Calculated properties

ordered Al1.5Ga0.5Se3 in R3 was studied in DFT (LDA), where its volume equals 20.2 Å³ per atom. Within DFT-PBEsol, the tungsten titanium vanadium oxide WTiV2O8 in P2/m is found to have a density of states within about 0.4 eV of the Fermi level of 0.455 states/eV per atom, a spin polarisation near the Fermi level of 79.09 % and a largest spin moment on one atom of 1.573 μB. CSi4 in C2/m was studied in DFT-PBE, where its density equals 2.855 g/cm³, its mean distance to the nearest neighbour equals 2.137 Å, its lattice constant a equals 7.079 Å, its lattice constant b equals 2.531 Å, its lattice constant c equals 16.38 Å and its β of the conventional cell equals 99.63 °. Within optB88-vdW, TaPt2S4Se2 in P-3m1 (remark: doubtful: it includes the strain energy of another functional's geometry) is found to have an energy of formation of -0.67 eV per atom. Within DFT-PBEsol, the cadmium phosphide CdP2 in I4_122 (sheared by +4.5% between the [110] and [001] axes) (remark: doubtful) is found to have a hole mass (harmonic mean over directions) of 0.669 m_e. the rubidium silver indium hydride Rb4AgInH8 in Cmmm was studied in WC, where its computed band gap equals 0.00 eV. the gadolinium gallium oxide GdGa3O6 in Cm (under biaxial strain of +1.2% in the (001) plane) was studied in MACE-MPA-0+D3(BJ) (machine-learned potential), where its energy relative to the unstrained cell equals 2.547 meV/atom and its mean in-plane stress, positive in tension equals 2.745 GPa. Within DFT (LDA), the thallium indium iodide Tl2InI3 in Cmmm (at 1.5 GPa) is found to have a volume of 31.7 Å³ per atom. Within non-SCC DFTB (tight binding), alpha-cristobalite SiO2 in P41212 is found to have a volume of 13.5 Å³ per atom. Experimentally, it has a volume of 14.40 Å³/atom (338 K, diffraction). Within HSE06@PBE, cubic SrSnO3 in Pm-3m (on the lattice of BaSnO3) is found to have a computed band gap of 2.87 eV. Experiment gives SrSnO3 (Pnma) an optical gap of 3.88 eV (298 K, direct allowed, undoped sample, UV-visible absorption). Within PET-OMat-S+D3(BJ) (machine-learned potential), the scandium aluminum nitride Sc5AlN6 in P4/mmm (remark: without LO-TO splitting) is found to have a top optical phonon of 777 cm⁻¹. Within PBE+U, Ca2CoCrO5 in Cc is found to have a largest spin moment on one atom of 2.940 μB. Within AM05, the scandium yttrium aluminum nitride ScYAlN3 in P3m1 (remark: doubtful: the gap is so narrow that the bands may be inverted) is found to have a mean electron mass of 0.28 electron masses. Bi4O4Cl3Br in Amm2 (-3% biaxial strain in the (001) plane) was studied in vdW-DF2, where its computed smallest direct gap equals 2.760 eV. Within DFT (LDA), the silver zinc indium selenide AgZn2InSe4 in Pm (under biaxial strain of -2.4% in the (001) plane) is found to have an energy relative to the unstrained cell of 8.425 meV/atom and a mean in-plane stress, positive in tension of -2.250 GPa. Within DFT-r2SCAN, AlB2-type B2Nb in P6/mmm is found to have a volume of 9.2 Å³ per atom. Within DFT-PBE, GeSi3Sn2 in P3m1 is found to have a volume of 25.9 Å³ per atom. W2Nb in I4/mmm was studied in rSCAN, where its volume equals 16.4 Å³ per atom. Within DFT-PBE, KAu5 in P6/mmm is found to have a volume of 22.1 Å³ per atom. In the lab, it shows a volume of 20.75 Å³/atom (diffraction). the lead aluminum niobium oxide Pb2AlNbO6 in P4/mmm was studied in SevenNet-0 (machine-learned potential) (remark: without LO-TO splitting), where its top optical phonon equals 658 cm⁻¹. ordered Sn0.5Ge0.5Se in R-3m (under biaxial strain of -1.5% in the (11-20) plane) was studied in DFT-PBE, where its lattice constant a equals 4.098 Å, its lattice constant c equals 20.03 Å, its density equals 5.901 g/cm³, its mean distance to the nearest neighbour equals 2.850 Å, its shortest distance from Ge to its first shell of neighbours equals 2.815 Å and its longest distance from Ge to its first shell of neighbours equals 2.854 Å. double perovskite BiBr6Cs2Na was studied in DFT-r2SCAN, where its hole mass (harmonic mean over directions) equals 1.994 m_e. Within DFT-PBE, GaInAsSb in R3m is found to have a density of states within about 0.2 eV of the Fermi level of 0.104 states/eV per atom. the copper zinc lead oxide CuZnPb2O6 in R3 was studied in MACE-MPA-0 (machine-learned potential) (remark: without LO-TO splitting), where its top optical phonon equals 496 cm⁻¹.